Computed values

According to hybrid DFT (HSE06), CaGeLa2O6 (R-3, #148) has a calculated E_g of 6.31 eV.
According to MACE-MPA-0 (machine-learned potential), ordered In0.8Ga0.2Sb0.4As0.6 (Cm, #8) (-1% biaxial strain in the (100) plane) has a mean atomic volume of 30.6 Å^3/atom.
According to vdW-DF-C09, ordered Zn0.5Cd0.5S0.25Se0.5Te0.25 (Amm2, #38) has a calculated E_g of 0.39 eV.
At the BEEF-vdW level, Se8TaTi3 (P-3m1, #164) shows a density of electronic states g(E) within roughly 0.4 eV on either side of the Fermi level of 0.427 states/eV per atom.
According to PET-MAD-S 1.6 (machine-learned potential), Na3SbTe4 (Cmmm) (remark: doubtful: it relaxed to a cell whose proportions differ from the given one's by over 8%) has a mean atomic volume of 29.5 Å^3/atom.
According to BEEF-vdW, BiEu2Sb2 (Immm, #71) has a total magnetic moment per atom of 2.74 μ_B/atom.
At the DFT-PBEsol level, CdCl6CsIr (P312, #149) shows a minimum optical phonon frequency ω_min at the Γ point (imaginary modes negative) of 41.96 cm-1, a ⟨ε_∞⟩ of 3.185, a long-wavelength index of refraction (isotropic average) of 1.784 and a birefringence Δn (n_e − n_o) of -0.206.
At the hybrid DFT (HSE06) level, HgPb2SSeTe (Cm, #8) (remark: doubtful: it includes the strain energy of another functional's geometry) shows an E_form of -0.34 eV/atom.
According to DFT (r2SCAN), In2S4Sc (Imma, #74) (+1.5% shear strain between [100] and [001]) has a calculated E_g of 0.00 eV.
According to DFT (r2SCAN), Au2GeS3 (Imm2, #44) has a density of electronic states g(E) within roughly 0.2 eV on either side of the Fermi level of 0.217 states/eV per atom.
At the PET-OMat-S (machine-learned potential) level, Zn3Cd5Se4Te4 (Cm) shows a minimum optical phonon frequency ω_min at the Γ point (imaginary modes negative) of 26.29 cm-1.
At the HSE06+D3 level, S3Se3TiZr2 (R3, #146) (+0.5% uniaxial strain along [11-20]) shows a lattice constant a of 6.301 angstrom, a c-axis lattice parameter of 18.32 angstrom, a density ρ of 4.443 g/cm3, an average nearest-neighbor distance of 2.504 angstrom, a shortest S–neighbor distance in the first coordination shell of 2.447 angstrom and a distance from S to its farthest first-shell neighbor of 2.539 angstrom.
At the hybrid DFT (HSE06) level, InRu2Ta (Fm-3m, #225) (+2.25% shear strain between [110] and [001]) (remark: doubtful) shows a calculated E_g of 0.20 eV.
According to PET-OMat-S (machine-learned potential), Cu5Ir (Cmmm, #65) has a K_0 of 171 GPa.
According to DFT (r2SCAN), LaMg2O6Ta (R-3, #148) (at 7.5 GPa) has a lattice constant a of 5.498 angstrom, a c-axis lattice parameter of 14.10 angstrom, a density ρ of 6.266 g/cm3, an average nearest-neighbor distance of 2.017 angstrom, a shortest La–neighbor distance in the first coordination shell of 2.381 angstrom and a distance from La to its farthest first-shell neighbor of 2.381 angstrom.
At the MACE-MPA-0 (machine-learned potential) level, α-BaCu2Se2 (-1.2% biaxial strain in the (001) plane) shows an E_strain of 1.854 meV atom⁻¹ and a direction-averaged in-plane stress σ_ip (positive for tension) of -1.127 GPa.
According to DFT-PBEsol, AuBiCuSn2 (P3m1, #156) has a mean atomic volume of 23.0 Å^3/atom.
At the DFT (LDA) level, CH4N2S (P2_1/c, #14) (at 4 GPa) shows a directionally averaged hole effective mass (harmonic mean) of 1.834 m_0.
According to HSE06+D3, ClGeH3 (Cmc2_1, #36) (at 4 GPa) has a distance from Ge to its farthest first-shell neighbor of 1.505 angstrom and a relative change in volume ΔV/V_0 of -24.19 %.
At the HSE06+D3 level, C6H3I3 (P2_12_12_1, #19) (at 6 GPa) (remark: without LO-TO splitting) shows a maximum zone-center phonon frequency (no LO-TO splitting) of 3224 cm-1.
At the HSE06+D3 level, C4H6N4O3S2 (P-1) (at 1 GPa) shows a distance from H to its farthest first-shell neighbor of 1.093 angstrom and a relative change in volume ΔV/V_0 of -5.756 %.
At the HLE16 level, MoS2 (P-6m2) shows an energy at which optical absorption first reaches 10 per micrometre of 1.663 eV, a 589 nm reflectivity of 40.68 %, an index of refraction at 589 nm of 4.412, an optical constant k at λ = 589 nm of 0.677, an index of refraction at 193 nm of 0.975 and an optical constant k at λ = 193 nm of 2.182. Experiment gives MoS2 (hexagonal, P63/mmc) a refractive index of 4.7 (at 589 nm, single value for anisotropic crystal).
At the DFT-PBEsol level, CaCdO6SeZn (R3, #146) (on the lattice of CaZnCdTeO6) shows a median optical transition energy E_med of 7.533 eV.
According to DFT (r2SCAN), PdTi5 (P4/mmm, #123) has a lattice constant a of 2.919 angstrom, a c-axis lattice parameter of 11.78 angstrom, a density ρ of 5.723 g/cm3, an average nearest-neighbor distance of 2.820 angstrom, a shortest Pd–neighbor distance in the first coordination shell of 2.773 angstrom and a distance from Pd to its farthest first-shell neighbor of 2.919 angstrom.
At the DFT (LDA) level, NbIrCuAl (P-43m) shows a density of electronic states g(E) within roughly 0.4 eV on either side of the Fermi level of 0.516 states/eV per atom.
At the PET-OMat-S (machine-learned potential) level, NbPdTa (P4/nmm, #129) shows a minimum optical phonon frequency ω_min at the Γ point (imaginary modes negative) of 68.14 cm-1.
At the DFT (r2SCAN) level, Au2CuSn4 (C2/m, #12) (at 0.5 GPa) shows a density of electronic states g(E) within roughly 0.2 eV on either side of the Fermi level of 0.318 states/eV per atom.
According to HSE06+D3(BJ), C28H22O2S4 (P2_1/c, #14) (at 2 GPa) (remark: without LO-TO splitting) has a maximum zone-center phonon frequency (no LO-TO splitting) of 3284 cm-1.
At the DFT-PBEsol level, La2AgPb (Fm-3m) shows a minimum optical phonon frequency ω_min at the Γ point (imaginary modes negative) of 53.14 cm-1.
According to BEEF-vdW, As2ClNdO4 (P4/mmm, #123) has an E_form of -1.71 eV/atom.
At the GLLB-SC level, GePb2SSn2Te4 (Imm2, #44) (+0.5% biaxial strain in the (001) plane) shows a calculated lowest direct band-gap energy E_dir of 1.165 eV.
At the DFT-PBEsol level, 6H-SZn shows a mean atomic volume of 19.2 Å^3/atom. In experiments on SZn (4-layer polytype, P63mc), the volume is 19.81 Å³/atom (diffraction).